Calculated properties

rock-salt OU by optB86b-vdW -> formation energy -2.41 eV/atom
CuLaOTe (space group P4/nmm, no. 129) by DFT (LDA) -> lattice constant a 4.099 Å, lattice constant c 9.057 Å; vs measured: a = 4.181, c = 9.344 Å
face-centered cubic Ag by BLYP -> volume 19.3 Å³/atom; vs measured: volume 17.05 Å³/atom (293 K, diffraction)
alpha-CoI<sub>2</sub> by DFT (LDA) -> lattice constant a 3.762 Å, lattice constant c 6.039 Å; vs measured: a = 3.96, c = 6.65 Å (CdI2 type)
spinel Ga<sub>2</sub>O<sub>4</sub>Zn, r2SCAN-optimized structure by PBEsol-1/2 -> calculated least direct gap 5.10 eV
cubic CoSe<sub>2</sub> by DFT (LDA) -> net magnetic moment 0.00 μB/atom
orthorhombic PdS2 (space group Pbca) by optB88-vdW -> lattice constant a 5.531 Å, lattice constant b 5.615 Å, lattice constant c 7.612 Å; vs measured: a = 5.46, b = 5.541, c = 7.531 Å (powder, on the paper's own axes)
chalcopyrite AgGaS<sub>2</sub> by HSEsol -> calculated band gap 2.18 eV; vs measured: band gap 2.7 eV (chalcopyrite, 298 K)